With WC, we obtain for monoclinic H4CrO2Cl2 (#12) (spin-parallel state) a computed band gap of 0.57 eV.
With B3PW91, we obtain for orthorhombic Ga5P3Se3 (#25) a computed band gap of 1.94 eV.
Calculations on hexagonal Zr2N2Te (#194) with DFT-r2SCAN yield a density of states within about 0.2 eV of the Fermi level of 0.092 states/eV per atom.
Calculations on tetragonal Ir8Zr (#139) with GFN1-xTB (tight binding) yield a volume of 16.6 Å³ per atom.
With HISS, we obtain for tetragonal Al5Cu2Ta (#139) a computed band gap of 0.00 eV.
In experiments on unstrained SnTe (rock salt, Fm-3m), the band gap is 0.18 eV. Calculations on hexagonal tin(II) telluride (SnTe) (#194) (lattice parameters set to PbTe values) with vdW-DF-cx yield a computed band gap of 0.00 eV.
Calculations on hexagonal TiMgTe2 (#194) (lattice parameters set to MgZrTe2 values) with DFT-r2SCAN yield a shear modulus (Hill average) of 31.61 GPa, a Young's modulus (Hill average) of 78.47 GPa, an elastic constant C11 of 86.06 GPa, an elastic constant C12 of 26.36 GPa, an elastic constant C13 of 31.53 GPa and an elastic constant C33 of 107.4 GPa.
Calculations on tetragonal Li5ZrSc4 (#123) with DFT-PBEsol yield a bulk modulus of 41 GPa.
As measured, PuSi (Pnma) has a volume of 21.85 Å³/atom (diffraction). With GAM, we obtain for cubic plutonium monosilicide (PuSi) (#216) (remark: not the ground state) a volume of 36.4 Å³ per atom.
With DFT-r2SCAN, we obtain for tetragonal potassium uranate (K2UO4) (#139) (+3% biaxial strain parallel to (100), zero out-of-plane strain) a computed band gap of 2.22 eV.
Calculations on TaMo7 (P4/mmm) (-2.4% uniaxial strain along [110], other dimensions held) with SevenNet-0 (machine-learned potential) yield an energy relative to the unstrained cell of 9.057 meV/atom and a uniaxial stress, positive in tension of -7.709 GPa.
Calculations on cinnabar-type HgSe (P3221) with rev-vdW-DF2 yield a median energy of the optical transitions of 2.928 eV.